* ordered PbHf0.5Ti0.5O3 (space group I4/m, no. 87): DFT-PBEsol (remark: doubtful) effective mass of electrons 0.84 mₑ
* calomel (ClHg), -2% biaxial strain in the (100) plane: PBEsol+D3(BJ) theoretical smallest direct gap 3.170 eV
* α-Si3N4 (space group P31c), -3% biaxial strain in the (0001) plane: PET-OMat-S (machine-learned potential) average volume per atom 10 Å3/atom; vs experiment: unstrained Si3N4 (P31c): volume = 10.49 Å³/atom (diffraction)
* zinc-blende BaS: DFT-PBE E_form -1.9 eV atom⁻¹; vs experiment: BaS (NaCl type, Fm-3m): formation enthalpy = -443.5 kJ/mol (298 K)
* Se5TaV (space group Pm, no. 6): LDA+U N(E) within ~0.2 eV of EF 0.551 states/eV per atom
* Si2GeSn (space group Pmm2), +3% uniaxial strain along [001]: PW91 elastic strain energy 5.927 meV/atom, longitudinal stress in uniaxial tension (+) or compression (−) 2.616 GPa
* CoSnSr (space group Pnma, no. 62): DFT-PBE average volume per atom 23 Å3/atom
* Ge2PbSi (space group Pmm2, no. 25), on the lattice of SnSiGe2: MACE-MPA-0 (machine-learned potential) Voigt–Reuss–Hill shear modulus 20.59 GPa, Hill-averaged Young's modulus 56.42 GPa, isotropic Poisson ratio (VRH) 0.370, longitudinal acoustic velocity (polycrystalline average) 3.989 km s⁻¹, polycrystalline transverse sound velocity 1.812 km s⁻¹, elastic-constant Debye temperature TD 207.4 K
* InLuNi2Y (space group Amm2, no. 38), +3% biaxial strain in the (100) plane, other dimensions held: DFT-PBEsol N(E) within ~0.2 eV of EF 0.567 states/eV per atom, elastic strain energy 20.88 meV/atom, mean in-plane stress σ∥ (positive = tensile) 5.446 GPa
* CdInS4Sb (space group I-4, no. 82): PET-OMAD-S (machine-learned potential) (remark: without LO-TO splitting) highest optical phonon frequency at Γ 298 cm-1
* HfO5W (space group Pm, no. 6), +0.75% uniaxial strain along [100]: DFT-PBE lattice parameter a 3.943 Å, cell parameter along the b axis 3.823 Å, c lattice constant 6.636 Å, mass per unit volume 7.447 g/cc, average nearest-neighbour interatomic distance 1.904 Å, shortest Hf–X distance (X in the first shell) 1.972 Å
* ordered In0.5Al0.5P (space group F-43m, no. 216): MACE-MPA-0+D3(BJ) (machine-learned potential) average volume per atom 23 Å3/atom
* AgAu3O2 (space group R-3m, no. 166), +1.5% biaxial strain in the (0001) plane: revPBE effective mass of electrons 0.95 mₑ
* Mg3ZnO4 (space group Pm-3m), +0.5% uniaxial strain along [110]: PBE+U elastic strain energy 0.087 meV/atom, longitudinal stress in uniaxial tension (+) or compression (−) 1.325 GPa
* C3Hf2Zr (space group Cmcm, no. 63), -2.4% biaxial strain in the (001) plane, other dimensions held: DFT-PBE N(E) within ~0.4 eV of EF 0.137 states/eV per atom, elastic strain energy 30.68 meV/atom, mean in-plane stress σ∥ (positive = tensile) -16.75 GPa
* Hf2N (space group P42/mnm, no. 136), +1.2% biaxial strain in the (110) plane: DFT-PBEsol N(E) within ~0.2 eV of EF 0.426 states/eV per atom, elastic strain energy 5.811 meV/atom, mean in-plane stress σ∥ (positive = tensile) 5.172 GPa